Calculated properties

crystal & space group & case & experimental value & functional & remark & result \\
\hline
monoclinic Sr$_5$Ca$_2$ & C2/m & Hf-on-Ca substitution ($\mathrm{Hf_{Ca}}$), on 1 of 8 sublattice sites & - & r²SCAN-L & doubtful: it includes the strain energy of another functional's geometry & substitutional energy 2.7 eV \\
monoclinic Ge$_2$Sb$_2$Se$_5$ & Cm & - & - & PET-MAD-S 1.6 (machine-learned potential) & - & formation enthalpy -0.2 eV/atom \\
Cd2SnSiP4 & I-4 & (100) surface, 8.6 Å film & - & HISS & - & electron affinity χ 3.9 eV \\
LaInAl & P-6m2 & (11-20) surface, 4.8 Å film & - & PET-OMat-S (machine-learned potential) & - & surface energy 0.9 J/m2 \\
InAlSe2 & C2/c & (001) surface, 9.8 Å film & - & r²SCAN & - & electron affinity χ 3.5 eV \\
tetragonal Ag$_2$HgI$_4$(101) & I$\bar{4}$2m & 11.3 Å thick film & Ag2HgI4 (I-4): band gap = 2.45 eV (nanostructure, diffuse reflectance) & HSE12s & - & theoretical VBM–CBM gap 2.8 eV \\
Y4CNSe2 & P2/m & neutral Y interstitial, 32-atom cell, from the pure elements & - & PBEsol & - & formation enthalpy 5.7 eV \\
tetragonal Fe$_4$CoSi & P4/mmm & - & - & PBEsol+DMFT & - & largest screened d-shell local moment in the paramagnetic phase 2.402 Bohr magnetons; maximum instantaneous local moment of a d shell 2.674 Bohr magnetons \\
monoclinic RhNi$_5$Cu$_6$ & P2/m & Fe-on-Ni substitution ($\mathrm{Fe_{Ni}}$) (next to 8 Cu and 4 Ni), on 1 of 10 sublattice sites & - & r²SCAN & - & a-axis length 4.395 Å; b-axis lattice constant 5.018 Å; cell length c 6.179 Å; average distance from the dopant site to its 12 nearest neighbors 2.518 Å; lattice volume change on a per-atom basis 0.630 % \\
trigonal NaMgCuF$_6$ & P312 & neutral interstitial Cu ($\mathrm{Cu_{i}}$), 27-site supercell & - & HISS & doubtful & theoretical widest band gap in the vicinity of the Fermi level 3.897 eV \\
HgGeSe & P21/m & (100) surface, 11.8 Å film & - & PBEsol & doubtful & vacuum work function 4.2 eV \\
Au2Zn2In & I4/mmm & Sn substituting for In, 1 in 5 & - & r²SCAN & - & substitutional energy 0.2 eV \\
monoclinic K$_3$Na$_3$Cd$_3$SnPb$_2$S$_{12}$ & C2 & - & - & PBEsol & doubtful: it relaxed to a cell whose proportions differ from the given one's by over 8% & electron effective mass 0.36 mₑ \\
trigonal ZrRuI$_6$ & P31m & Sc-on-Zr substitution ($\mathrm{Sc_{Zr}}$), on 1 of 6 sublattice sites & - & rVV10 & - & substitutional energy -0.3 eV \\
cubic Cu$_6$SnO$_8$ & Fm$\bar{3}$m & neutral Cu vacancy ($\mathrm{V_{Cu}}$), 30-site supercell & - & PBEsol+DMFT & - & largest screened d-shell local moment in the paramagnetic phase 0.740 Bohr magnetons; maximum instantaneous local moment of a d shell 0.930 Bohr magnetons \\
monoclinic Ba$_3$NF$_3$(010) & P2$_1$/m & 8.0 Å thick film & - & r²SCAN & - & surface energy 0.5 J/m2 \\
orthorhombic Li$_3$PS$_2$O$_2$ & Fmm2 & - & - & HSE06 & doubtful: it includes the strain energy of another functional's geometry & formation enthalpy -1.7 eV/atom \\
Rb2TiCl4Br2 & I4/mmm & - & - & HISS & - & theoretical VBM–CBM gap 3.7 eV \\
orthorhombic YbPtGe(010) & Pnma & 8.7 Å thick film & - & SCAN+rVV10 & doubtful: it includes the strain energy of another functional's geometry & surface energy 1.5 J/m2 \\
monoclinic HfZrS$_2$Te$_2$ & P2/m & - & - & r²SCAN+D3(BJ)-ATM & - & formation enthalpy -1.4 eV/atom \\
monoclinic Sc$_3$In$_2$Te$_6$(110) & C2/m & 17.8 Å thick film & - & SevenNet-l3i5 (machine-learned potential) & - & surface energy 0.3 J/m2 \\
hexagonal Sc$_6$RuGe$_2$(10$\bar{1}$0) & P$\bar{6}$2m & 18.7 Å thick film & - & HSE06 & doubtful: it includes the strain energy of another functional's geometry & surface energy 1.3 J/m2 \\
tetragonal La$_2$PdCu$_3$Al$_4$ & P$\bar{4}$m2 & neutral antisite La on the Cu sublattice ($\mathrm{La_{Cu}}$) (4-fold site), 40-atom cell, chemical potentials of the pure elements & - & PBEsol & - & formation enthalpy 1.2 eV \\
ZrPdAs & P31m & - & - & BLYP & doubtful: the average over energy may be far from the value at the Fermi level itself, and can even change the other way & average DOS within approximately ±0.4 eV of the Fermi level 0.607 states/eV per atom \\